formula; symmetry; system; expt.; theory; remark; V/N [Å^3/atom]
trigonal Pd₉SnPb₂; P3̄m1; -; -; r2SCAN meta-GGA; -; 16.7
tetragonal Ir₅Ag; P4/mmm; -; -; DFT-LDA; -; 14.1
trigonal NaCuCdS₂; P3m1; at 1.5 GPa; -; PET-MAD-S 1.6 (machine-learned potential); -; 19.3
hexagonal Mn; P6₃/mmc; at 5 GPa; Mn (I-43m) at ambient pressure: volume = 12.21 Å³/atom (298 K, diffraction); r2SCAN meta-GGA; -; 10.3
Co2AlSn2; P-3m1; -; -; HSE06 hybrid DFT; -; 15.5
rhombohedral Ca₂Ni₃Ga; R3̄m; -; -; DFT (PBEsol); -; 15.7
Z-phase NbCrN; -; -0.5% uniaxial strain along [110]; unstrained NbCrN (P4/nmm): volume = 11.36 Å³/atom (diffraction); r2SCAN meta-GGA; -; 11.0
rhombohedral NaLaIn₂Cl₆; R3; -; -; MACE-MPA-0 (machine-learned potential); -; 33.1
rhombohedral Hg₂Cd₃S₄Te; R3m; +1.5% biaxial strain in the (10-10) plane; -; SevenNet-0 (machine-learned potential); -; 28.6
VBSbO; P4/nmm; -; -; r2SCAN meta-GGA; -; 16.2
orthorhombic MoIr₂Co; Cmcm; +1.5% biaxial strain in the (001) plane; -; DFT (PBEsol); -; 13.5
tetragonal ZrRu₂Si₃; I4/mmm; -; -; MACE-MPA-0 (machine-learned potential); -; 16.3
cubic Ca₂ScNbO₆; Fm3̄m; -; -; r2SCAN meta-GGA; -; 12.9
AlGa2N3; P-3m1; -; -; r²SCAN+rVV10; -; 15.3
BaSrIrO4; Cmmm; -; -; r2SCAN meta-GGA; -; 14.7
monoclinic BaVAs₂O₈; C2/m; -0.5% biaxial strain in the (001) plane; unstrained BaVAs2O8 (P21/c): volume = 13.99 Å³/atom (diffraction); CHGNet 0.3.0 (machine-learned potential); -; 15.1
rhombohedral SrBiFeTiO₆; R3; -; -; r2SCAN meta-GGA; not the ground state; 12.4
tetragonal PbAl₂ZrO₆; P4/mmm; -; -; MACE-MPA-0 (machine-learned potential); -; 10.6
CoPSe; P21/c; -; -; r2SCAN meta-GGA; -; 14.9
Na3LuCl6; R3; -; -; PET-OMat-S (machine-learned potential); -; 26.5
tetragonal Sc₄SnSb₂Se; I4̄2m; -; -; HSE06 hybrid DFT; -; 33.8
rhombohedral V₉W₄; R3̄m; -; -; PET-OMat-S (machine-learned potential); -; 14.3
tetragonal B₅Al₂Sb₇; I4̄m2; -; -; PET-OMat-S (machine-learned potential); -; 21.4
SrHfSe3; I4/mcm; -; -; HSE06 hybrid DFT; -; 26.6